| Compound | Symmetry | Case | Method | Remark | Result | measured |
|---|---|---|---|---|---|---|
| GaB12C2 | R-3m | - | r2SCAN | doubtful: it includes the strain energy of another functional's geometry | formation energy 0.00 eV/atom | - |
| tetragonal SrAu2Se4 | I4_1/a, #88 | - | LDA | - | density 7.815 g/cm³; mean distance to the nearest neighbour 2.545 Å; lattice constant a 7.363 Å; lattice constant c 12.50 Å; mean distance from the Se site to its 2 nearest neighbours 2.462 Å | - |
| orthorhombic EuPdIn4 | Cmcm, #63 | - | PBE+U | - | volume 25.1 Å³/atom | - |
| hexagonal BaReH9 | P6_3/mmc, #194 | - | PBE | - | density 4.766 g/cm³; mean distance to the nearest neighbour 1.797 Å; lattice constant a 5.256 Å; lattice constant c 9.688 Å; mean distance from the Ba site to its 18 nearest neighbours 2.866 Å | density 4.86 g/cm³, a = 5.287, c = 9.323 Å (powder, X-ray diffraction) |
| tetragonal ordered CdSe0.5Te0.5 | P-4m2, #115 | - | PBEsol | - | bulk modulus 46 GPa | - |
| BiVO4 | Cmmm | - | r2SCAN | doubtful: the gap is so narrow that the bands may be crossed or inverted | computed band gap 0.11 eV | - |
| trigonal GeSi5C6 | P3m1, #156 | in the SnSi5C6 lattice | r²SCAN+SOC | - | electron effective mass 0.45 m_e | - |
| orthorhombic VTa3P4 | Pmm2, #25 | - | PET-OMat-S (machine-learned potential) | - | bulk modulus 190 GPa | - |
| orthorhombic HfWTi2O8 | C222, #21 | - | PBEsol | - | magnetic moment 0.13 μB/atom | - |
| NaCl-type CsI | - | - | HSE06@PBE | - | computed smallest direct gap 4.942 eV | CsI (Pm-3m): band gap 6.4 eV (host lattice of activated phosphor) |
| tetragonal K2ZrWSe6 | P4/mmm, #123 | - | PET-MAD-S 1.6 (machine-learned potential) | - | lowest optical phonon at the zone centre (negative if imaginary) -114.4 cm⁻¹ | - |
| rhombohedral Sn3Si4Ge7 | R3m, #160 | - | PBE | - | formation energy 0.09 eV/atom | - |